DFT results

delafossite CuO<sub>2</sub>Rh by r²SCAN => formation energy of the most stable exchange antisite pair 1.61 eV
Ca<sub>3</sub>MoO<sub>6</sub> (R-3), (01-12) surface by r²SCAN => surface energy per unit area 1.05 J/m2
Sc5GeS5 (C2/m) by r2SCAN, at 300 K with vibrations => vibrationally corrected r²SCAN volume at 300 K 20.10 Å³/atom
Ta4MoC4 (I4/m), (001) surface by r²SCAN => r²SCAN ΔE<sub>ads</sub>(H) -0.45 eV, r²SCAN ΔE<sub>ads</sub>(S) -3.10 eV, r²SCAN adsorption energy difference ΔE_H* − ΔE_S* 2.65 eV
Sn<sub>5</sub>TiU<sub>3</sub> (P6<sub>3</sub>/mcm) by r²SCAN => enthalpy of formation -0.33 eV atom⁻¹
Ag<sub>3</sub>F<sub>6</sub>Na<sub>3</sub>O<sub>6</sub>W<sub>2</sub> (R-3), (0001) surface by r2SCAN+rVV10 => valence band maximum below the vacuum level 5.48 eV
pyrochlore Sc2Si2O7 (Fd-3m), interstitial C by r2SCAN, against HSE06's band edges => donor ionisation energy (E<sub>C</sub> − E<sub>D</sub>) 2.60 eV, acceptor level above the VBM 3.60 eV, deepest defect level measured from the nearest band edge 2.60 eV
Al4SiC4 (P63mc) by r2SCANh => mean atomic volume 11.1 Å³/atom [measured: volume = 11.20 Å³/atom (298 K, diffraction)]
Au<sub>2</sub>Pa (P6/mmm), no spin by r2SCAN+rVV10 => theoretical density 17.12 g/cm3, atomization energy per atom 5.35 eV atom⁻¹, DOS at the Fermi level 0.62 per eV per atom
kesterite-type CZTS by r2SCAN+rVV10 => mean atomic volume 19.6 Å³/atom [measured: volume = 20.02 Å³/atom (293 K, diffraction)]
CdCsErTe<sub>3</sub> (Cmcm) by r2SCAN+rVV10 => elastic shear modulus 15 GPa, Young's modulus of elasticity 37 GPa
AgLuSn (P-62m) by r²SCAN => *H<sub>2</sub>O adsorption energy ΔE from r2SCAN -1.22 eV, *NH<sub>3</sub> adsorption energy ΔE from r2SCAN -1.41 eV, ΔE<sub>ad</sub>(H<sub>2</sub>O) − ΔE<sub>ad</sub>(NH<sub>3</sub>) from DFT with r²SCAN 0.19 eV
Mg<sub>2</sub>Nb<sub>2</sub>NiO<sub>8</sub> (C2/c), (100) surface by r²SCAN => valence band maximum below the vacuum level 5.89 eV
TaMn2 (P63/mmc), (11-22) surface by r²SCAN => surface energy per unit area 2.52 J/m2
MgZr3N (Pmn21) by r²SCAN => total magnetic moment per atom 0.00 μB/atom
gallium antimonate (GaSbO<sub>4</sub>) (Cmmm), (010) surface by band alignment in G0W0 (on r2SCAN's bands) => G0W0 electron affinity 5.94 eV